Comparing methods with experiment: lattice constant c

PrFeSi (P4/nmm): calculated: DFT-PBEsol 6.591 Å | measured: 6.927 Å (PbFCl type)
K4Ru2OCl10 (I4/mmm): calculated: DFT-PBEsol 16.88 Å; hybrid DFT (HSE06) 17.21 Å | measured: 17.185 Å (296 K, X-ray diffraction); 16.95 Å (tetragonal, single crystal, X-ray diffraction)
Na2MgPb (P63/mmc): calculated: DFT-PBEsol 10.06 Å; DFT-PBE 10.21 Å; DFT (r2SCAN) 10.1 Å | measured: 10.171 Å (single crystal, 293 K, single-crystal X-ray diffraction)
CaAu4Cd2 (I4/mmm): calculated: DFT (r2SCAN) 5.557 Å | measured: 5.502 Å (single crystal, single-crystal X-ray diffraction)
scheelite-type YVO4 (I41/a): calculated: hybrid DFT (HSE06) 11.2 Å; DFT-PBE 11.3 Å; DFT (r2SCAN) 11.2 Å; DFT-PBEsol 11.13 Å | measured: 11.233 Å (powder, synchrotron X-ray diffraction); 11.24 Å (powder, X-ray diffraction)
stannite-type Cu2CdSnTe4: calculated: DFT-PBE 12.49 Å; DFT (r2SCAN) 12.37 Å; DFT-PBEsol 12.25 Å | measured: 12.256 Å (stannite, 300 K); 12.253 Å (tetragonal)
DyOF (R-3m): calculated: DFT-PBEsol 18.9 Å | measured: 19.04 Å (rhombohedral, hexagonal axes)
chalcopyrite LiGaTe2 (I-42d): calculated: hybrid DFT (HSE06) 11.82 Å; DFT-PBEsol 11.77 Å; PBE0 11.83 Å; DFT (LDA) 11.65 Å; HSEsol 11.7 Å; rev-vdW-DF2 11.9 Å; AM05 11.82 Å; DFT-PBE 11.99 Å | measured: 11.701 Å (chalcopyrite, 300 K, powder XRD)
ThCu2Si2 (I4/mmm): calculated: DFT (r2SCAN) 9.743 Å; DFT-PBEsol 9.701 Å | measured: 9.864 Å (ThCr2Si2 type, X-ray diffraction)
Li3NdBi2 (P-3m1): calculated: DFT-PBEsol 7.36 Å | measured: 7.422 Å (200 K, diffraction)
La2O2Se (P-3m1): calculated: DFT (r2SCAN) 7.166 Å; DFT-PBE 7.183 Å; DFT-PBEsol 7.093 Å | measured: 7.124 Å (diffraction)
Ir2ZnB2 (I4/mmm): calculated: DFT-PBE 12.72 Å; DFT-PBEsol 12.56 Å | measured: 12.621 Å (diffraction)